DFT results

r²SCAN gives Ti3Co2Ag in P4/mmm, No. 123 a volume of 14.6 Å³ per atom.

As measured, C8H5NO8U (C2/c) has a volume of 11.72 Å³/atom (298 K, diffraction). r²SCAN+rVV10 gives C8H5NO8U in C2/c, No. 15 a volume of 11.1 Å³ per atom.

r²SCAN predicts that Zr2Pd2Zn3 in C2/m has a volume of 16.8 Å³ per atom.

r²SCAN gives Cr2ZnN in R3m, No. 160 a volume of 11.5 Å³ per atom.

r²SCAN gives SmRe4Si2 in P4_2/mnm, No. 136 a volume of 16.2 Å³ per atom.

r²SCAN gives K2CuHgF6 in I4/m, No. 87 a volume of 15.4 Å³ per atom.

r²SCAN+U gives NaCaVF6 in P4_2nm, No. 102 a volume of 13.8 Å³ per atom.

r²SCAN+rVV10 gives Ba4AgGa in P4/mmm, No. 123 a volume of 42.9 Å³ per atom.

r²SCAN predicts that Sc2Pt2Al in Immm, No. 71 has a volume of 18.2 Å³ per atom.

r²SCAN predicts that NaAgMgF4 in Imma has a volume of 13.8 Å³ per atom.

r²SCAN predicts that SrAu4Si in Cmcm, No. 63 has a volume of 21.6 Å³ per atom.

r²SCAN+rVV10 predicts that C9H18Cl2N6OS in P-1, No. 2 has a volume of 9.8 Å³ per atom.

r²SCAN gives Ba8SrIn2 in Imm2, No. 44 a volume of 52.8 Å³ per atom.

r²SCAN gives NdPtGe2 in Immm, No. 71 a volume of 20.2 Å³ per atom.

r²SCAN gives Y4MgRu3 in P4/mmm, No. 123 a volume of 21.0 Å³ per atom.

r²SCAN gives CaLa2Rh9 in R-3m, No. 166 a volume of 17.9 Å³ per atom.

r²SCAN predicts that Hf3Co2Zn3 in P-62m, No. 189 has a volume of 16.1 Å³ per atom.

r²SCAN+U gives AgMn2Cl6 in P-31m, No. 162 a volume of 22.5 Å³ per atom.

r²SCAN predicts that ThCoSi3 in I4mm, No. 107 has a volume of 16.3 Å³ per atom.

r²SCAN gives LaFeAl3 in Pm-3m a volume of 19.3 Å³ per atom.

r²SCAN predicts that NaTlSrF6 in P-31c, No. 163 has a volume of 16.5 Å³ per atom.

r²SCAN+rVV10 predicts that TaSbS4 in P2/m has a volume of 23.0 Å³ per atom.

r²SCAN predicts that GdY2Pd3In3 in Amm2 has a volume of 21.9 Å³ per atom.

r²SCAN predicts that ErBe13 in Fm-3c, No. 226 has a volume of 9.3 Å³ per atom.